First-principles data

When Hg2KRb3F9 (space group P-3m1) is calculated with HSE06, the calculated band gap is 0.0 eV. When CoLi2F5 (space group C2/c) is calculated with HSE06, the calculated band gap is 4.2 eV. We ran HSE06 on ordered Cd0.75Zn0.25O (space group Pmn2_1) and found that its calculated band gap is 1.3 eV. Experiment gives Cd0.75Zn0.25O (alloy, Fm-3m) an optical gap of 2.8 eV. When MnO2 (manganese dioxide) (space group I4/m) is calculated with HSE06, the calculated band gap is 3.0 eV. In experiments on MnO2 (I4/m), the band gap is 1.3 eV (α).